At the PBE0@PBE level, Cd3S2Se [P3m1, no. 156] ((0001) plane strained biaxially by -1.5%) shows a calculated direct band gap of 2.143 eV. At the MACE-MPA-0 (machine-learned potential) level, ScTi6Nb [P-6m2, no. 187] shows a lowest zone-center optical phonon frequency (negative if imaginary) of 81.29 cm⁻¹. At the GW (G0W0 from PBE) level, ordered Sn0.5Si0.5O2 [Cmmm, no. 65] (under uniaxial strain of +1.6% in the [100] direction, other dimensions fixed) shows a calculated direct band gap of 3.854 eV. At the HSE06@PBE level, SnSi2C3 [P3m1, no. 156] shows a calculated direct band gap of 2.536 eV. At the PBE+D3(BJ) level, CsCl-type LuHg shows a calculated E_gap of 0.00 eV. Experimentally, unstrained KNiF3 (Pm-3m) has a highest zone-centre phonon of 447.5 cm⁻¹ (infrared reflectivity fit). According to GGA-PBE, perovskite potassium nickel trifluoride ((001) in-plane biaxial strain of +1.5%, no out-of-plane cell relaxation) (remark: not the ground state; without LO-TO splitting) has a highest Γ-point phonon frequency of 365 cm⁻¹. At the PET-OMat-S (machine-learned potential) level, Ga3PAsSb [Cm, no. 8] (remark: without LO-TO splitting) shows a highest Γ-point phonon frequency of 333 cm⁻¹. At the GGA-PBEsol level, EuScMn4P4 [P2/m] shows a density of electronic states g(E) within roughly 0.2 eV on either side of the Fermi level of 0.784 states/eV per atom, a degree of spin polarisation around E_F of 19.51 % and a largest single-site spin moment (m_max) of 6.353 Bohr magnetons. At the mBJ level, RbAlSiO4 [P63, no. 173] (using the KAlSiO4 cell parameters) shows an average electron effective mass of 0.53 m_0. According to GGA-PBE, a 2D form of tungsten disulfide (WS2) (+0.5% in-plane uniaxial strain perpendicular to the shortest lattice vector) (remark: without LO-TO splitting) has a highest Γ-point phonon frequency of 427 cm⁻¹. At the GGA-PBEsol level, GeSc2Se2Te2 [I-4m2, no. 119] shows a formation energy per atom of -0.96 eV per atom. According to PBE+D3(BJ), ScB7N8 [Cm, no. 8] has a formation energy per atom of -1.11 eV per atom. According to WC+SOC, Th2InH4 [I4/mcm, no. 140] has a density of electronic states g(E) within roughly 0.4 eV on either side of the Fermi level of 0.306 states/eV per atom. According to revPBE, RhCo3 [Cmmm, no. 65] has a density of electronic states g(E) within roughly 0.2 eV on either side of the Fermi level of 1.316 states/eV per atom, a Fermi velocity averaged over the Fermi surface of 2.839 10⁵ m/s, a degree of spin polarisation around E_F of -59.78 % and a largest single-site spin moment (m_max) of 1.865 Bohr magnetons. According to HSE06@PBE, a 2D form of ordered SnS0.5Se0.5 (+1.6% in-plane uniaxial strain perpendicular to the shortest lattice vector) has a calculated direct band gap of 1.618 eV. At the vdW-DF-C09 level, SrCu3Ru4O12 [Im-3, no. 204] shows a calculated E_gap of 0.00 eV. When Ni3Sn4 (C2/m) is measured, the band gap is 0 eV (metallic, no gap). At the rSCAN level, Ni3Sn4 [C2/m, no. 12] shows a calculated E_gap of 0.00 eV. When unstrained SiC (P63mc) is measured, the volume is 10.34 Å³/atom (diffraction). According to SevenNet-l3i5 (machine-learned potential), 2H-SiC [P63mc] (-0.5% uniaxial strain along [11-20]) has a V/N of 10.5 Å³/atom. At the GGA-PBEsol level, La3FeAl2O9 [P4/mmm, no. 123] (under an applied pressure of 8 GPa) shows a density of electronic states g(E) within roughly 0.4 eV on either side of the Fermi level of 0.177 states/eV per atom and a degree of spin polarisation around E_F of -60.02 %. According to GGA-PBEsol, europium(II) hydride (EuH2) [Pnma, no. 62] has a largest single-site spin moment (m_max) of 6.580 Bohr magnetons. At the HSE03 level, PdCrO2 [C2/m] (-1.5% uniaxial strain along [010]) shows a net magnetization of 0.00 μ_B/atom. At the LDA level, Cd2ZnCl6 [C2/m, no. 12] ((010) plane strained biaxially by -0.8%) (remark: doubtful) shows a hole effective mass m_h* harmonically averaged over directions of 1.587 m_0. At the GGA-PBEsol level, Si5CGe4 [R3m, no. 160] (+1% uniaxial strain parallel to [1-100]) shows a density of electronic states g(E) within roughly 0.2 eV on either side of the Fermi level of 0.081 states/eV per atom, a strain energy of 0.730 meV/atom and a σ_uniaxial (tensile > 0) of 1.203 GPa. According to MACE-MPA-0 (machine-learned potential), ScGe2NbO8 [I-4, no. 82] (+2% uniaxial strain parallel to [001]) has a strain energy of 2.242 meV/atom and a σ_uniaxial (tensile > 0) of 3.380 GPa.